First-principles data

According to hybrid DFT (HSE06), MoN$_{3}$Y in No. 15 has a calculated smallest direct band-gap energy E$_{g}$,dir of 3.20 eV, a D$_{calc}$ of 5.02 g/cm3 and an E$_{hull}$ (compound itself excluded from the hull) of 1 meV atom⁻¹.
At the hybrid DFT (HSE06) level, GeSe$_{4}$Zn$_{2}$ in No. 82 shows a calculated smallest direct band-gap energy E$_{g}$,dir of 2.02 eV and a calculated E$_{g}$^SOC of 1.88 eV.
At the r2SCAN+U level, Cu$_{2}$NiO$_{3}$ in No. 59 shows a calculated smallest direct band-gap energy E$_{g}$,dir of 1.90 eV.
According to hybrid DFT (HSE06), wurtzite TeZn has a calculated smallest direct band-gap energy E$_{g}$,dir of 2.18 eV, a D$_{calc}$ of 5.51 g/cm3 and an E$_{hull}$ (compound itself excluded from the hull) of 6 meV atom⁻¹. In experiments on TeZn (F-43m), the density is 5.7 g/cm³ (300 K). In experiments on TeZn (P63mc), the band gap is 2.3 eV (nanostructure, micro-photoluminescence of single nanowires at room temperature).
At the hybrid DFT (HSE06) level, InKS$_{2}$ in No. 194 shows a calculated smallest direct band-gap energy E$_{g}$,dir of 3.12 eV and a calculated E$_{g}$^SOC of 3.03 eV.
At the hybrid DFT (HSE06) level, Ac$_{2}$S$_{3}$ in No. 167 shows a calculated smallest direct band-gap energy E$_{g}$,dir of 4.05 eV.
According to hybrid DFT (HSE06), BeTe$_{4}$Zn$_{3}$ in No. 215 has a calculated smallest direct band-gap energy E$_{g}$,dir of 2.81 eV and a calculated E$_{g}$^SOC of 2.47 eV.
According to HSE06+D3, GaS in No. 160 has a calculated smallest direct band-gap energy E$_{g}$,dir of 2.71 eV, a calculated E$_{g}$^SOC of 2.18 eV, a D$_{calc}$ of 4.06 g/cm3 and an E$_{hull}$ (compound itself excluded from the hull) of -86 meV atom⁻¹. When GaS (3-layer polytype, R3m) is measured, the band gap is 2.53 eV (nanostructure, optical). When GaS (P63/mmc) is measured, the smallest direct gap is 2.79 eV (powder, diffuse reflectance) and the density is 3.86 g/cm³ (298 K).
At the hybrid DFT (HSE06) level, O$_{7}$Pb$_{2}$Pt$_{2}$Rb$_{2}$ in No. 2 shows a calculated smallest direct band-gap energy E$_{g}$,dir of 2.76 eV, a D$_{calc}$ of 8.12 g/cm3 and an E$_{hull}$ (compound itself excluded from the hull) of -1 meV atom⁻¹.
At the hybrid DFT (HSE06) level, AgInMgTe$_{3}$ in No. 8 shows a calculated smallest direct band-gap energy E$_{g}$,dir of 1.24 eV and a calculated E$_{g}$^SOC of 1.11 eV.
According to hybrid DFT (HSE06), SrCa2WN4 in Pbca has a calculated smallest direct band-gap energy E$_{g}$,dir of 3.73 eV, a calculated E$_{g}$^SOC of 3.70 eV, a D$_{calc}$ of 5.07 g/cm3 and an E$_{hull}$ (compound itself excluded from the hull) of -3 meV atom⁻¹.
At the r2SCAN+U level, KO$_{3}$ in No. 140 shows a calculated smallest direct band-gap energy E$_{g}$,dir of 1.74 eV.
According to hybrid DFT (HSE06), HfO$_{6}$Pb$_{2}$Zr in No. 146 has a calculated smallest direct band-gap energy E$_{g}$,dir of 4.08 eV.
According to r2SCAN+rVV10, GeNb$_{2}$O$_{6}$ in No. 15 has a calculated smallest direct band-gap energy E$_{g}$,dir of 2.14 eV.
According to r2SCAN+U, FeMgO$_{12}$P$_{3}$Ti in No. 161 has a calculated smallest direct band-gap energy E$_{g}$,dir of 2.97 eV.
At the HSEsol level, ThOTe in P4/nmm shows a calculated smallest direct band-gap energy E$_{g}$,dir of 0.64 eV, a calculated E$_{g}$^SOC of 0.24 eV, a D$_{calc}$ of 9.91 g/cm3 and an E$_{hull}$ (compound itself excluded from the hull) of -93 meV atom⁻¹. In experiments on it, the optical gap is 1.45 eV (at an unstated temperature, by optical absorption, on a single crystal) and the density is 9.72 g/cm³ (PbFCl type, X-ray density, X-ray diffraction).